| formula | symmetry | case | method | remark | result | experiment |
|---|---|---|---|---|---|---|
| PtSi | P6$_3$/mmc | on the lattice of PtGe | DFT-r2SCAN | - | average nearest-neighbour interatomic distance 2.590 Å; average of the 6 shortest interatomic distances from the Si site 2.590 Å | - |
| Mn$_7$Pd$_9$ | I4/mmm | at 3 GPa | DFT-PBEsol | not the ground state | V/N 14.1 Å³/atom | - |
| Ti$_2$CrZn | P4/mmm | - | DFT-r2SCAN | - | cell length a 3.088 Å; unit cell dimension c 6.133 Å; density ρ 6.051 g/cm3; average nearest-neighbour interatomic distance 2.631 Å | - |
| SrCaPt6Al4 | P6/mmm | - | DFT-HSE06 | doubtful | density of states within about 0.4 eV of the Fermi energy 0.209 states/eV per atom | - |
| SO$_2$ | Aea2 | +2% uniaxial strain along [010] | rev-vdW-DF2 | - | V/N 17.4 Å³/atom | unstrained SO2 (Aea2): volume 18.45 Å³/atom (143 K, diffraction) |
| TiSn3SSe7 | P3m1 | - | r2SCANh | - | calculated minimum direct band gap 0.966 eV | - |
| Sr2ZnO3 | P-3m1 | - | DFT-r2SCAN | - | calculated band gap 3.06 eV | - |
| CoIn$_8$ | P$\bar{6}$2m | -0.75% biaxial strain in the (0001) plane | DFT-r2SCAN | - | ε$_{zz}$ (z normal to the (0001) plane) 0.653 % | - |